compound & space group & theory & result & measured \\
\hline
Bi$_{3}$Sr$_{4}$ & I$\bar{4}$3d & DFT-PBEsol & fully quasi-harmonic average linear thermal expansivity at 300 K using the PBEsol functional 21.2 10⁻⁶/K; degree of compensation of positive thermal expansion by NTE modes at T = 300 K, calculated with PBEsol 0.0 %; adiabatic compression heating coefficient at 300 K calculated with PBEsol 14.8 K/GPa & - \\
wurtzite-kesterite ZnAg$_{2}$SiS$_{4}$ & - & r2SCAN+rVV10 & calculated energy band gap 2.2 eV & optical gap 3.28 eV (at an unstated temperature, by diffuse reflectance spectroscopy) \\